Simulation summary

[r²SCAN] MnFe3Al8 (C222): magnetization M = 0.08 μB/atom
[r2SCAN+U] Mn2Fe4O3(PO4)3 (C2/c, no. 15): magnetization M = 0.00 μB/atom
[r²SCAN] ordered BaGe0.5Si0.5P2 (I-4, no. 82): magnetization M = 0.00 μB/atom
[r²SCAN] Au3IrOF4 (P-1, no. 2) (remark: the magnetic order is undecided): magnetization M = 0.19 μB/atom
[r²SCAN] Fe2GaGe (I4/mmm, no. 139): magnetization M = 0.00 μB/atom
[r²SCAN] TiW4SiB2 (I4/mcm, no. 140): magnetization M = 0.00 μB/atom
[r²SCAN] corundum-type Mg4Ta2O9: magnetization M = 0.00 μB/atom
[r2SCAN0] silica (Pa-3, no. 205): magnetization M = 0.00 μB/atom
[PBEsol] Cr3GeC (Cmcm, no. 63): magnetization M = 0.00 μB/atom
[r²SCAN] YAl4N5 (Cmmm): magnetization M = 0.00 μB/atom
[r2SCAN+rVV10] YbSiBr6 (P-31m, no. 162) (remark: the magnetic order is undecided): magnetization M = 0.00 μB/atom
[r2SCAN+rVV10] InMoO4(O2) (C2/c, no. 15) (remark: the magnetic order is undecided): magnetization M = 0.00 μB/atom
[r²SCAN] Ca2HfMnC2N2 (P6_3/mmc, no. 194): magnetization M = 0.00 μB/atom
[r2SCAN+rVV10] Ge2S3F2 (C2/c): magnetization M = 0.00 μB/atom
[HSE06] Zr2GeN4 (Pmma, no. 51): magnetization M = 0.00 μB/atom
[r²SCAN] CaTi5Ag (C2/m): magnetization M = 0.00 μB/atom
[r2SCAN+U] MnScTiO5 (P2_1/c, no. 14): magnetization M = 0.50 μB/atom
[r²SCAN] RbIn3 (P4/mmm, no. 123): magnetization M = 0.00 μB/atom
[r²SCAN] TiTa2AgZnSn2Ge (P4mm, no. 99): magnetization M = 0.00 μB/atom
[r2SCAN+U] FeIn2AlO6 (Ibca, no. 73): magnetization M = 0.00 μB/atom
[HSE06] Sr2ZnCoO4 (Pmc2_1, no. 26): magnetization M = 0.00 μB/atom
[r²SCAN] FrNiO2 (Cmce, no. 64): magnetization M = 0.00 μB/atom
[r2SCAN+rVV10] GaReI6 (P6_322, no. 182): magnetization M = 0.00 μB/atom
[r²SCAN] ordered Mg2Ge0.5Si0.5O4 (F-43m, no. 216): magnetization M = 0.00 μB/atom
[r²SCAN] Cu2RuO3 (P2_1/m, no. 11) (remark: the magnetic order is undecided): magnetization M = 0.17 μB/atom
[r²SCAN] Na4Ni2O3 (Pmm2, no. 25) (remark: the magnetic order is undecided): magnetization M = 0.22 μB/atom
[r²SCAN] Cu2Ti2O5 (P2): magnetization M = 0.00 μB/atom
[r²SCAN] Ta (P6/mmm) (remark: the magnetic order is undecided): magnetization M = 0.03 μB/atom
[r2SCAN+U] Mg3RuO5 (Cmme): magnetization M = 0.00 μB/atom
[r2SCAN+U] TiRuO4 (Pmn2_1, no. 31): magnetization M = 0.00 μB/atom
[r²SCAN] Ni3Pd (P6_3/mmc, no. 194): magnetization M = 0.64 μB/atom; vs measured: Ni0.75Pd0.25 (alloy, Fm-3m): saturation moment per atom = 0.59 μB
[r2SCAN+U+rVV10] RbFe12Si16O48 (C2): magnetization M = 0.01 μB/atom